Calculated properties

| Compound | Space group | System | Method | Mean atomic volume [Å³ per atom] | observed |
|---|---|---|---|---|---|
| monoclinic Hg2CdS3 | Cm, no. 8 | - | PET-MAD-S 1.6+D3(BJ) (machine-learned potential) | 25.5 | - |
| trigonal Ti2S2SeTe | P3m1, no. 156 | - | rev-vdW-DF2 | 21.8 | - |
| cubic Ba4As3 | I-43d, no. 220 | - | MACE-MPA-0 (machine-learned potential) | 39.7 | - |
| 3R-CaSi2 | R-3m | started as R-3m (form 1) | LDA | 21.3 | CaSi2 (P-3m1): volume = 22.25 Å³/atom (diffraction) |
| hexagonal MgCo4Ge | P-6m2, no. 187 | at 15 GPa | MACE-MPA-0 (machine-learned potential) | 11.3 | - |
| Pd6GeSi2 | P-6 | -3% biaxial strain in the (0001) plane | MACE-MPA-0 (machine-learned potential) | 14.6 | - |
| γ-In2S3 | - | - | PET-OMat-S+D3(BJ) (machine-learned potential) | 22.3 | In2S3 (R-3c): volume = 21.83 Å³/atom (diffraction) |
| tetragonal SnZnO2 | P4/nmm, no. 129 | - | LDA | 14.2 | - |
| trigonal Al2GaPAs2 | P3m1, no. 156 | -1.2% biaxial strain in the (0001) plane | PBEsol | 21.6 | - |
| monoclinic V2O4Se | C2/m, no. 12 | at 6 GPa | PBEsol | 16.8 | - |
| orthorhombic AlGaInSb3 | Imm2, no. 44 | -2% biaxial strain in the (100) plane | PBE | 31.3 | - |
| tetragonal Al2TiBi3O9 | P4/mmm, no. 123 | at 4 GPa | MACE-MPA-0 (machine-learned potential) | 11.2 | - |
| orthorhombic Ge3Se2Te | Immm, no. 71 | - | PBEsol | 22.9 | - |
| α-MgCl2 | - | at 2 GPa | LDA | 19.6 | MgCl2 (R-3m) at ambient pressure: volume = 21.88 Å³/atom (diffraction) |
| Hg5SeTe4 | I4/mmm | - | PBEsol | 26.4 | - |
| Pb3ZrTi2O9 | P4mm | +2.4% biaxial strain in the (100) plane | SevenNet-0 (machine-learned potential) | 14.7 | - |